With DFT-r2SCAN, we obtain for Si substituting for Ga (next to 3 As and 1 Sb) in Ga5Al2As3Sb4 (Imm2) (1 in 10) an a-axis lattice constant of 4.266 angstrom, a unit-cell edge length b of 29.41 angstrom, a unit cell dimension c of 5.879 angstrom, an average bond length at the dopant site (4 nearest neighbors) of 2.487 angstrom and a change in cell volume per atom of 0.254 %.
With DFT-PBEsol, we obtain for Ba₂CaF₆ (Immm, No. 71) a K0 of 67 GPa.
Experiment gives undoped AgAlSe2 (I-42d) a band gap of 2.7 eV (powder, diffuse reflectance). Calculations on rhenium replacing aluminum in chalcopyrite silver aluminum diselenide (1 out of 8) with DD-RSH-CAM (remark: doubtful) yield a calculated largest spacing between adjacent energy levels near the Fermi level of 1.738 eV.
Calculations on the (11-20) surface of Si5C3 (P3m1) (4.8 Å film) with DFT-r2SCAN yield a DOS within ~0.2 eV of EF of 0.104 states/eV per atom.
With vdW-DF3-opt1, we obtain for Cu₂SiSe₄ (I4̄2m, No. 121) a DOS within ~0.2 eV of EF of 0.791 states/eV per atom.
Calculations on a neutral As vacancy (site 2 of 3) in Sr2AgCu3As4 (P-4m2) (30-atom cell) with DFT-PBEsol yield a DOS within ~0.4 eV of EF of 0.327 states/eV per atom.
With DFT-HSE06, we obtain for a (10-11) film of PtAg₂ (≈11-Å-thick layer, film plane {511} in the underlying cubic frame, outermost Ag exchanged for Pd) a calculated band-gap energy of 0.00 eV.
Calculations on the (111) facet of L12 Fe₃Ni (6.0 Å thick film) with PET-OMat-S (machine-learned potential) yield an E_surf of 2.22 J m-2.
Calculations on NbTi₂Se₆ (C2/m, No. 12) with rVV10 yield a cell volume per atom of 23.2 Å³/atom.
Calculations on the (100) facet of In₂AlSb₃ (Pmmn, No. 59) (10.0 Å thick film) with DFT-HSE06 (remark: doubtful: it includes the strain energy of another functional's geometry) yield an E_surf of 0.33 J m-2.
With DFT-PBEsol, we obtain for the (112̄0) facet of La₃N₂S (P3̄m1, No. 164) (9.5 Å thick film) a workfunction of 2.01 eV.
Calculations on Si substituting for As (5-fold site) in HfZrTiPdNi3As4 (P1) (1 in 12) with DFT-HSE06 yield a calculated energy of the lowest unoccupied state relative to the highest occupied state of 0.000 eV.
Calculations on BaCoO₂ (P3₁21, No. 152) with PBEsol+DMFT yield a maximum dynamically screened moment of a d shell in the paramagnetic state of 2.824 μ_B and a largest instantaneous d-shell magnetic moment of 2.858 μ_B.
With PBEsol+D3, we obtain for the (110) facet of NaAlSe₂ (I4̄2d, No. 122) (4.7 Å thick film) an ionization potential (IP) of 5.35 eV.
With HISS, we obtain for iridium replacing platinum in Pt₂AgSe₄ (I4₁/amd, No. 141) (1 out of 8) a DOS within ~0.4 eV of EF of 0.372 states/eV per atom.
Calculations on ordered PbSnSe₀.₅Te₀.₇₅S₀.₇₅ (Pm, No. 6) with DFT-PBEsol yield an E_form of -0.39 eV atom⁻¹.